First-principles data

crystal & space group & case & functional & result & measured \\
\hline
monoclinic strontium zirconium niobium oxide Sr$_{2}$ZrNbO$_{6}$ & P2$_{1}$/c, No. 14 & - & r2SCAN, from the Fermi surface & mean plasma frequency 2.42 eV & - \\
orthorhombic InMgSbSe & Pmn2$_{1}$, No. 31 & - & r2SCAN+rVV10 & net moment 0.00 μB/atom & - \\
tetragonal gold bromide AuBr & P4$_{2}$/ncm, No. 138 & - & r2SCAN & density 7.85 g/cm³; cohesive energy 2.54 eV/atom & AuBr (phase not stated): density 7.9 g/cm³, cohesive energy 122.3 kcal/mol, or 2.652 eV per atom (298 K) \\
columbite-type V$_{2}$CdO$_{6}$ & - & - & r2SCAN+U & volume 11.1 Å³/atom & V2CdO6 (C2/m): volume 12.01 Å³/atom (diffraction) \\
Al6Sb4Te3 & Cc & - & Boltzmann equation in r2SCAN+rVV10 & share of the lattice thermal conductivity that is tunnelling between modes at 300 K by the Boltzmann equation in r2SCAN 1.83 %; ratio of the lattice thermal conductivity in r2SCAN with dispersion forces at 300 K in the best direction to that in the worst 2.2; lattice thermal conductivity in r2SCAN with dispersion forces at 300 K in the worst direction 4.05 W/(m K); mean width of the phonons, as a share of their frequency, in r2SCAN with dispersion forces at 300 K 0.4 %; mean lattice thermal conductivity at 300 K by the Boltzmann equation in r2SCAN 6.77 W/(m K) & - \\
rhombohedral technetium nitride Tc$_{7}$N & R$\bar{3}$, No. 148 & spin-orbit: if heavy & r2SCAN with the coupling to phonons & Sommerfeld coefficient γ in r2SCAN, with any correction for spin-orbit coupling 28.22 mJ/(mol K²) & - \\
triclinic ordered Sr$_{0.25}$Ca$_{0.75}$SbS$_{2}$F & P1, No. 1 & - & r2SCAN & density 3.85 g/cm³; energy above competing phases 3 meV/atom; cohesive energy 4.20 eV/atom & - \\
trigonal Pd-In-Ga compound Pd$_{2}$In$_{2}$Ga & P$\bar{3}$m1, No. 164 & - & r2SCAN & ratio of the second-greatest to the greatest of the three principal plasma energies 1; share of sunlight that a flat surface absorbs 40 %; transmittance of daylight through a film 10 nm thick 22 %; plasmonic quality −ε1/ε2 at 633 nm 0.08; reflectance at 633 nm 57 %; contrast of the reflectance between polarisations at 633 nm 6 points & - \\